The (10-11) surface of TiNi6Ge6 [P6/mmm] (7.5 Å film) was studied in MACE-MPA-0 (machine-learned potential), where its surface energy equals 1.28 J m-2. Ti5In(10-10) surface [P-62m] (8.7 Å film) was studied in HSE06 hybrid DFT (remark: doubtful: it includes the strain energy of another functional's geometry), where its surface energy equals 2.31 J m-2. A neutral interstitial O atom (O_i) in PdSn2 [Fm-3m] (24-atom cell, Pd-rich) was studied in r2SCAN+rVV10, where its E_f equals -0.51 eV. Within DFT-LDA, the (110) surface of Fe4Pt3Ni [P4/mmm] (7.5 Å film) is found to have a density of states within about 0.2 eV of the Fermi energy of 1.123 states/eV per atom, a DOS spin polarization near E_F of -54.09 % and a largest atomic spin magnetic moment of 3.125 μ_B. Li substituting for Au in AuIn2 [Fm-3m] (1 in 8) was studied in r2SCAN meta-GGA, where its substitution energy E_sub equals 0.68 eV. ScNaNb2O7 [C2] was studied in HSE06 hybrid DFT, where its mean atomic volume equals 14.5 Å3/atom. Pt incorporated on the Ag sublattice (Pt_Ag) (next to 8 Ca) in Ca6IrAg5 [C2/m] (1 in 15) was studied in r2SCAN meta-GGA, where its density of states within about 0.4 eV of the Fermi energy equals 0.517 states/eV per atom. A slab model of the (110) surface of NaBa2RuO6 (about 12 Å thick) was studied in PBEsol+DMFT, where its calculated energy band gap equals 0.00 eV. Within PBEsol+D3, Zn incorporated on the Cd sublattice (Zn_Cd) (next to 4 Te) in PbCd2STe2 [P3m1] (1 in 8) (remark: doubtful: it includes the strain energy of another functional's geometry) is found to have a substitution energy E_sub of 0.08 eV. Within r2SCAN meta-GGA, MnAu5In [P4/mmm] is found to have a magnetic moment of 0.67 Bohr magnetons per atom. Ba4PbAt4 [C2/m] was studied in r2SCAN meta-GGA, where its mean atomic volume equals 53.2 Å3/atom. Within r2SCAN meta-GGA, Ga incorporated on the Au sublattice (Ga_Au) (site 1 of 3) in Ca3Au4 [R-3] (1 in 16) is found to have a substitution energy E_sub of 0.99 eV. Nb2Fe(100) surface [I4/mcm] (6.0 Å film) was studied in HSE06 hybrid DFT, where its workfunction equals 4.11 eV. Within r2SCAN meta-GGA, a neutral Si-site vacancy (V_Si) (next to 2 Ge and 2 Si) in ordered Ge0.375Si0.625 [P-4m2] (32-atom cell, Ge-rich) is found to have an E_f of 3.34 eV. Pb4SnTe5(100) surface [Immm] (6.8 Å film) was studied in DFT-LDA (remark: doubtful: it includes the strain energy of another functional's geometry), where its surface energy equals 0.59 J m-2. Y3AuZn2Al2Ga [Amm2] was studied in BEEF-vdW, where its mean atomic volume equals 20.6 Å3/atom. Within DFT-LDA, a neutral interstitial H atom (H_i) in InSb2O4Br [P4/mmm] (32-atom cell, from the pure elements) (remark: doubtful: it includes the strain energy of another functional's geometry) is found to have an E_f of 1.18 eV. Within r2SCAN meta-GGA, O incorporated on the N sublattice (O_N) (site 6 of 7) in HfZr5TiN7 [Cm] (1 in 21) is found to have a substitution energy E_sub of -1.41 eV. Hf3TiBi2P2(11-20) surface [P3m1] (3.8 Å film) was studied in GGA-PBEsol, where its surface energy equals 1.22 J m-2. Within EV93, CoAs2O6(10-11) surface [P-31m] (12.1 Å film) (remark: not the ground state) is found to have an electron affinity of 4.99 eV. Zr3Ta2AlC2(11-20) surface [P3m1] (7.9 Å film) was studied in MGGAC, where its density of states within about 0.2 eV of the Fermi energy equals 0.614 states/eV per atom. K3OBr [P4/mbm] was studied in HISS, where its calculated E_g (direct) equals 2.777 eV. Within MACE-MPA-0 (machine-learned potential), Li2ZnGeO4 [Pmn21] (remark: without LO-TO splitting) is found to have a highest phonon wavenumber at q = 0 (without LO–TO splitting) of 692 cm-1. Hf2FeCo4Ni2 [C2] was studied in GGA-PBEsol, where its magnetic moment equals 0.58 Bohr magnetons per atom. Within HSE06 hybrid DFT, Mg2LaZn2(100) surface [I4/mmm] (8.6 Å film) is found to have a workfunction of 3.26 eV. Within DFT-LDA, Ca5Au4In [P4/mmm] is found to have a density of states within about 0.2 eV of the Fermi energy of 0.593 states/eV per atom. InB4Sb5(100) surface [Imm2] (5.6 Å film) was studied in r2SCAN meta-GGA, where its workfunction equals 4.75 eV. Within PET-OMat-S (machine-learned potential), samarium oxysulfide [P-3m1] is found to have a mean atomic volume of 17.9 Å3/atom. In the lab, it shows a volume of 17.64 Å³/atom (diffraction). A neutral Si-on-Ni antisite defect (Si_Ni) in V2CoNiSi2 [R-3m] (24-atom cell) was studied in r2SCAN meta-GGA, where its density of states within about 0.4 eV of the Fermi energy equals 0.629 states/eV per atom, its DOS spin polarization near E_F equals 6.64 %, its total magnetic moment per cell equals 6.125 μ_B and its largest atomic spin magnetic moment equals 1.144 μ_B. Br incorporated on the Se sublattice (Br_Se) (next to 1 Mo and 2 Re) in a sheet of TaMoReSe6 (1 in 18) was studied in MVS (remark: doubtful), where its VBM depth below vacuum equals 4.93 eV. Within GGA-PBEsol, a neutral Ga vacancy (site 2 of 2) in InGa3Al2N6 [P2] (24-atom cell) (remark: doubtful: it relaxed to a cell whose proportions differ from the given one's by over 8%) is found to have a calculated width of the largest electronic gap close to E_F of 0.982 eV and a calculated gap between the highest occupied and lowest unoccupied levels of 0.000 eV. Within r2SCAN+rVV10, RbFeO6I(11-20) surface [P312] (7.5 Å film) is found to have a largest atomic spin magnetic moment of 4.005 μ_B.